First-principles data

According to PBE0+D3(BJ)-ATM, ZrPtSi (zirconium platinum silicide) in Pnma, no. 62 has a calculated energy gap of 0.0 eV.

At the AM05 level, A-site-ordered perovskite BaLaCo₂O₆ shows a N(E) within ~0.2 eV of EF of 0.834 states/eV per atom, a spin polarisation in the vicinity of the Fermi level of -76.01 % and a largest local magnetic moment (spin contribution) of 1.760 μ_B.

According to r²SCAN, Cr₆CoCu intermetallic in P6̄m2, no. 187 has a N(E) within ~0.2 eV of EF of 1.264 states/eV per atom, a spin polarisation in the vicinity of the Fermi level of -21.58 % and a largest local magnetic moment (spin contribution) of 1.380 μ_B.

At the revPBE level, InYO₃ (indium yttrium oxide) in P3m1, no. 156 shows a hole conductivity effective mass (directional harmonic mean) of 0.923 m_0.

At the PBEsol level, WRe₃ intermetallic in Pmma, no. 51 shows a cell volume per atom of 15 Å³ per atom.

At the MACE-MPA-0 (machine-learned potential) level, Ge₃S₂Se in P3̄m1, no. 164 (remark: without LO-TO splitting) shows a highest phonon wavenumber at q = 0 (without LO–TO splitting) of 235 cm-1.

According to PBE, Fe₂Co₂PtNi intermetallic in P4mm, no. 99 (-2.4% biaxial strain in the (001) plane) has a lattice parameter along the a axis of 2.800 angstrom, a c-axis length of 9.194 angstrom, a calculated density of 11.13 g/cc, an average nearest-neighbor distance of 2.456 angstrom, a shortest bond length from Fe to its first coordination sphere of 2.406 angstrom and a distance from Fe to its farthest first-shell neighbor of 2.465 angstrom.

According to PBEsol, InGaAsP in Pmm2 has a calculated minimum vertical band gap of 0.261 eV.

According to PBE, GaTiTaO₆ (gallium titanium tantalum oxide) in P4₂nm, no. 102 (at 7.5 GPa) has an average electron effective mass of 1.01 m_0.

At the vdW-DF level, MgTaO₃ (magnesium tantalum oxide) in Pm3̄m, no. 221 shows a cell volume per atom of 13 Å³ per atom.

According to PW91, rock-salt HfN in Fm-3m (remark: without LO-TO splitting) has a highest phonon wavenumber at q = 0 (without LO–TO splitting) of 486 cm-1.

At the LDA level, In3AsSb2 in I-4m2 shows a lattice parameter along the a axis of 4.478 angstrom, a c-axis length of 18.89 angstrom, a calculated density of 5.812 g/cc and an average nearest-neighbor distance of 2.718 angstrom.

At the PBEsol level, Sr₂TaSnO₆ (strontium tantalum tin oxide) in P4/mmm, no. 123 (at 2.5 GPa) shows a N(E) within ~0.2 eV of EF of 0.185 states/eV per atom.

Measurements on unstrained Si (Fd-3m) find a volume of 20.02 Å³/atom (300 K, diffraction). At the r²SCAN level, hexagonal diamond silicon (+1.6% uniaxial strain along [0001]) shows a cell volume per atom of 20 Å³ per atom.

At the PET-MAD-S 1.6 (machine-learned potential) level, rock-salt titanium nitride (+1.5% shear strain between [001] and [110]) shows a lowest q = 0 optical phonon frequency ν_opt (minus sign if imaginary) of 534.2 cm-1.

According to LDA, CoAuCuIn intermetallic in F4̄3m, no. 216 has a magnetic moment per atom of 0.1 μB per atom.

According to PET-OMat-S (machine-learned potential), RbNiFeAs2 in I-4m2 has a ΔEf of -0.4 eV/atom.

According to rev-vdW-DF2, Sn3GeO4 in C2/m (+3% uniaxial strain along [001]) has a hole conductivity effective mass (directional harmonic mean) of 2.248 m_0, a strain energy per atom of 0.938 meV per atom and a uniaxial stress (tension positive) of 0.795 GPa.

According to PBE, ZrHf3O8 in C222 has an average electron effective mass of 0.65 m_0.

At the EAM (force field) level, Fe₅Co₂ intermetallic in Fmmm, no. 69 (+1.6% biaxial strain in the (001) plane) shows a strain energy per atom of 6.023 meV per atom and a mean in-plane normal stress in the tension-positive convention of 5.051 GPa.

At the MACE-MPA-0 (machine-learned potential) level, TaMo intermetallic in Cmmm, no. 65 (+1.6% biaxial strain in the (001) plane, other dimensions held) shows a strain energy per atom of 13.18 meV per atom and a mean in-plane normal stress in the tension-positive convention of 7.375 GPa.

According to MACE-MPA-0 (machine-learned potential), RuCoNiSi6 in P3m1 (+3% biaxial strain in the (0001) plane, other dimensions held) has a strain energy per atom of 24.14 meV per atom and a mean in-plane normal stress in the tension-positive convention of 8.640 GPa.

According to rev-vdW-DF2, Sc₂Ge₂Se₅ in P3̄m1, no. 164 has a cell volume per atom of 23 Å³ per atom.

Experimentally, unstrained Ge (Fd-3m) has a volume of 22.64 Å³/atom (298 K, diffraction). According to PET-MAD-S 1.6 (machine-learned potential), hexagonal-diamond germanium in P6₃/mmc, no. 194 (-1.2% biaxial strain in the (0001) plane) has a cell volume per atom of 23 Å³ per atom.